Formula; Space group; System; Method; Remark; Result; observed
MgCdSeS; R3m; at 300 K; r2SCAN+rVV10; -; "force from third-order IFCs as % of that from second-order IFCs at classical thermal displacements 22; % of heat-carrying phonon scattering from 4ph processes 21; coherence contribution to lattice thermal conductivity in percent 1"; -
D022 HfGa3; -; -; r2SCAN; -; "rms displacement of Hf along c at 298 K 0.060 Å; root mean square atomic displacement (Hf, ⊥ c, 298 K) 0.062 Å; rms displacement of Ga along c at 298 K 0.109 Å; root mean square atomic displacement (Ga, ⊥ c, 298 K) 0.082 Å"; -
ordered Cd0.2Zn0.8O; I-4m2, No. 119; -; r2SCAN; signs depend on the cell's orientation; "piezoelectric tensor component e15 -1.03 C m⁻²; piezoelectric tensor component e31 -0.82 C m⁻²"; -
Mn-Au compound MnAu4; I4/m, No. 87; -; PBEsol; -; resistivity ρ at 300 K 4.1 uOhm cm; -
ordered Mg0.5Hg0.5Se0.5S0.5; R3m, No. 160; -; r2SCAN with spin–orbit coupling; The undoped crystal's own electrons and holes change the coefficient by 10 μV/K or more up to 10¹⁸ per cm³ at 900 K, and the second set's often at heavier doping and lower temperature too. Those values hang on the gap, and on giving electrons and holes the same relaxation time. r2SCAN usually makes a gap too narrow. HSE06 gives these bands a gap of 1.12 eV; "thermopower S (undoped, T = 600 K) -431 μV K⁻¹; thermopower S (undoped, T = 900 K) -294 μV K⁻¹"; -
Rb3MnO3 (rubidium manganese oxide); P2_1/c, No. 14; T = 300 K; r2SCAN+U; -; "lattice contribution to the thermal conductivity 1.0 W/m-K; lattice thermal conductivity without isotope scattering 1.0 W/m-K; lattice thermal conductivity κL for 100 nm grains 0.89 W/m-K; lattice heat diffusivity 0.58 mm²/s; CV/V 1.80 MJ/(m³ K); anharmonic phonon linewidth as a percentage of phonon frequency (weighted by heat capacity) 4.4"; -
K3VBr6 (potassium vanadium bromide); R-3c, No. 167; T = 300 K; r2SCAN+U+rVV10; -; "lattice thermal conductivity κL of an individual 100 nm crystallite along the a axis 0.51 W/m-K; lattice thermal conductivity along the b axis within a single 100 nm grain 0.51 W/m-K; κL ∥ c (within one 100 nm grain) 0.36 W/m-K"; -
beta-tungsten monoboride; Cmcm, No. 63; T = 300 K; r2SCAN; "metallic, and in good metals electrons carry most of the heat; the lattice part leaves out scattering by electrons, so may be too high"; "κe (Wiedemann–Franz, 300 K) 56 W/m-K; lattice thermal conductivity κL of an individual 100 nm crystallite along the a axis 16 W/m-K; lattice thermal conductivity along the b axis within a single 100 nm grain 18 W/m-K; κL ∥ c (within one 100 nm grain) 20 W/m-K"; -
BiSbTe3; P2_1/m, No. 11; -; r2SCAN+rVV10; without LO-TO splitting; highest optical phonon frequency at Γ 166 cm-1; BiSbTe3 (alloy, R-3m): highest zone-centre phonon = 155.5 cm⁻¹ (Raman)
NaNbSe2 (sodium niobium selenide); P6_3/mmc, No. 194; -; r2SCAN with spin–orbit coupling; The undoped crystal's own electrons and holes change the coefficient by 10 μV/K or more up to 10¹⁸ per cm³ at 600 K and up to 10¹⁹ at 900 K, and the second set's often at heavier doping and lower temperature too. Those values, of which some even have their sign reversed, hang on the gap, and on giving electrons and holes the same relaxation time. r2SCAN usually makes a gap too narrow. HSE06 gives these bands a gap of 0.97 eV; "600 K conductivity-to-relaxation-time ratio (undoped) 0.010 ×10¹⁸ per Ω m s; 900 K conductivity-to-relaxation-time ratio (undoped) 0.18 ×10¹⁸ per Ω m s"; -
Ba4SbPO; I4mm; -; r2SCAN+rVV10; -; "frequency of the highest phonon mode 376 cm-1; ωLO,max at Γ 310 cm-1"; -
BeAl2SiN4; I-42m, No. 121; hole carriers; r2SCAN with spin–orbit coupling; -; "Seebeck coefficient at 900 K and a carrier concentration of 1e+18 cm⁻³ 867 μV K⁻¹; Seebeck coefficient at 900 K and a carrier concentration of 1e+19 cm⁻³ 669 μV K⁻¹; Seebeck coefficient at 900 K and a carrier concentration of 1e+20 cm⁻³ 471 μV K⁻¹; Seebeck coefficient at 900 K and a carrier concentration of 1e+21 cm⁻³ 274 μV K⁻¹"; -
Cs2Ag2ZrTe4 (cesium silver zirconium telluride); C222, No. 21; -; r2SCAN+rVV10; -; cv at 298 K 0.202 J/(g K); -
Yb-Pd-Al compound YbPdAl2; Cmcm, No. 63; -; r2SCAN; -; "first-neighbor distance r(Pd–Al) 2.56 Å; first-neighbor distance r(Yb–Pd) 2.81 Å"; -
Ba2Ca(BO3)2; C2/m; -; r2SCAN; -; cv at 298 K 0.444 J/(g K); -
HfGeTe4; Cmc2_1, No. 36; hole carriers; r2SCAN with spin–orbit coupling; The undoped crystal's own electrons and holes change the coefficient by 10 μV/K or more up to 10¹⁸ per cm³ at 600 K and up to 10¹⁹ at 900 K, and the second set's often at heavier doping and lower temperature too. Those values hang on the gap, and on giving electrons and holes the same relaxation time. r2SCAN usually makes a gap too narrow. HSE06 gives these bands a gap of 0.64 eV; "maximum PF/τ at 300 K 4.4 ×10¹⁰ W/(m K² s); maximum PF/τ at 600 K 12 ×10¹⁰ W/(m K² s); maximum PF/τ at 900 K 20 ×10¹⁰ W/(m K² s)"; -
Sr2Bi2O2Se3; C2/m; -; r2SCAN; -; "strontium phonon band centre 121 cm-1; bismuth phonon band centre 88 cm-1; oxygen phonon band centre 375 cm-1; selenium phonon band centre 109 cm-1"; -
BiMgMnO6 (bismuth magnesium manganese oxide); P-1, No. 2; -; r2SCAN; -; "per-axis rms displacement of Bi atoms from equilibrium at 298 K 0.077 Å; per-axis rms displacement of Mg atoms from equilibrium at 298 K 0.092 Å; per-axis rms displacement of Mn atoms from equilibrium at 298 K 0.067 Å; per-axis rms displacement of O atoms from equilibrium at 298 K 0.087 Å"; -
Mg3Nb6O11 (magnesium niobium oxide); P-3m1, No. 164; T = 300 K; r2SCAN; -; "median mean free path of heat-carrying phonons 110 nm; median group velocity of heat-carrying phonons 4.0 km/s; thermal-conductivity-weighted median phonon lifetime 25 ps"; -
Sc5AsSe4; Immm; -; r2SCAN; -; "ħω_p 5.2 eV; Fermi velocity vF (rms) 0.62 ×10⁶ m/s; spin-summed density of states at the Fermi energy 0.54 per eV per atom; Eliashberg coupling constant λ 0.63; transport electron-phonon coupling constant 0.88; phonon energy at 50% of the integrated transport EPC strength λtr 14 meV"; -
sodium aluminium hydride; I4_1/a, No. 88; T = 300 K; r2SCAN; -; "lattice thermal conductivity along the a axis 3.1 W/m-K; b-axis lattice thermal conductivity 3.1 W/m-K; κph ∥ c 2.4 W/m-K"; -
ErCu2Ge2; I4/mmm; -; r2SCAN; -; "pressure shift rate of the highest-frequency vibrational mode 4.4 cm-1/GPa; mode Grüneisen parameter γ of the highest optical phonon 1.83; lowest Grüneisen parameter among modes from 50 cm-1 upward 1.83; elastic bulk modulus 114 GPa"; -
Ag2ZnSnTe4 (silver zinc tin telluride); I-4, No. 82; -; r2SCAN+rVV10 and r2SCAN; -; "maximum longitudinal piezoelectric stress coefficient 0.09 C m⁻²; piezoelectric coefficient d33 maximized over crystal orientation 2.2 pC/N; maximum shear piezoelectric response d_shear 4.9 pC/N; magnitude of the hydrostatic piezoelectric coefficient dh 0.0 pC/N; largest longitudinal piezoelectric voltage constant 18.7 mV m/N; square of the maximum thickness-mode electromechanical coupling factor 0.1 %"; -
Li3GaSiO5; Pna2_1, No. 33; T = 600 K; r2SCAN; -; "50% quantile of the κL-weighted phonon frequency distribution 74 cm-1; 90% quantile of the κL-weighted phonon frequency distribution 181 cm-1"; -